Computed values

With r2SCAN, we obtain for cubic FeN [F4̄3m, cubic] a B0 of 168 GPa. In experiments on FeN (P63/mmc), the bulk modulus is 185 GPa (single crystal, single-crystal synchrotron XRD in a diamond anvil cell).
With r2SCAN, we obtain for monoclinic CuGaO₅P [C2/m, monoclinic] a B0 of 78 GPa.
With r2SCAN, we obtain for cubic Al₂CaSe₄ [Fd3̄m, cubic] a B0 of 62 GPa.
With r2SCAN, we obtain for La3Al [Pm-3m] a B0 of 39 GPa.